Cd2I3 [P-3m1] was studied in r2SCAN+rVV10, where its energy of formation equals -0.62 eV/atom.

tetragonal Tm6Ni3Zn2 intermetallic [I4/mmm, No. 139] was studied in r²SCAN, where its energy of formation equals -0.40 eV/atom.

hexagonal CsAgZn12Al2 intermetallic [P-62m, No. 189] was studied in r2SCAN+rVV10, where its energy of formation equals 0.01 eV/atom.

tetragonal Sr15LaBiCr15O64 [P-4, No. 81] was studied in r²SCAN, where its energy of formation equals -2.51 eV/atom.

Within r²SCAN, cubic Au [Fm-3m, No. 225] is found to have an energy of formation of 0.00 eV/atom.

Within r²SCAN, tetragonal Nb3Ir3Pt2 intermetallic [P4_2/n, No. 86] is found to have an energy of formation of -0.63 eV/atom.

cubic MgPdAu6 intermetallic [Fm-3m, No. 225] was studied in r²SCAN, where its energy of formation equals -0.23 eV/atom.

Within r²SCAN, trigonal sodium tantalum nitride Na3Ta8N12 [P-31m, No. 162] is found to have an energy of formation of -1.10 eV/atom.

triclinic Gd16CoSi7O40 [P1, No. 1] was studied in r²SCAN, where its energy of formation equals -3.46 eV/atom.

Within r2SCAN+rVV10, YBiIn2S6 [Pmn21] is found to have an energy of formation of -1.06 eV/atom.

orthorhombic cesium copper chloride Cs3Cu2Cl5 [Pnma, No. 62] was studied in r2SCAN+rVV10, where its energy of formation equals -1.67 eV/atom.

tetragonal Mg2SnSiP4 [I-4, No. 82] was studied in r2SCAN+rVV10, where its energy of formation equals -0.46 eV/atom.

trigonal Tm2O2Se [P-3m1, No. 164] was studied in r²SCAN, where its energy of formation equals -3.50 eV/atom.

CsBiO2 [C2/c] was studied in HSE, where its energy of formation equals -1.28 eV/atom.

Within r²SCAN, orthorhombic GdCo2AsN [Cmcm, No. 63] is found to have an energy of formation of -0.76 eV/atom.

Within r²SCAN, Ba2La5As3S4 [R3m] is found to have an energy of formation of -2.19 eV/atom.

cubic MnCoOsAl intermetallic [F-43m, No. 216] was studied in r²SCAN, where its energy of formation equals -0.33 eV/atom.

trigonal nickel oxide Ni8O7 [P-3m1, No. 164] was studied in r²SCAN, where its energy of formation equals -1.04 eV/atom.

Within HSE06+D3, rhombohedral BP [R3m, No. 160] is found to have an energy of formation of -0.53 eV/atom. When BP (F-43m) is measured, the formation enthalpy is -115.5 kJ/mol, or -0.5984 eV/atom (298 K, fluorine combustion calorimetry).

tetragonal calcium ruthenium silicide Ca3Ru4Si4 [I4/mmm, No. 139] was studied in r²SCAN, where its energy of formation equals -0.75 eV/atom.

rhombohedral barium strontium titanium oxide BaSrTi2O6 [R3m, No. 160] was studied in r²SCAN, where its energy of formation equals -3.42 eV/atom.

rhombohedral CeIn4Al3(BO3)8 [R-3, No. 148] was studied in HSE, where its energy of formation equals -2.48 eV/atom.

trigonal PbBi2(TeO6)(SeO4)2 [P-31c, No. 163] was studied in r2SCAN+rVV10, where its energy of formation equals -0.96 eV/atom.

tetragonal zinc beryllium sulfide ZnBeS2 [P4_12_12, No. 92] was studied in r²SCAN, where its energy of formation equals -1.03 eV/atom.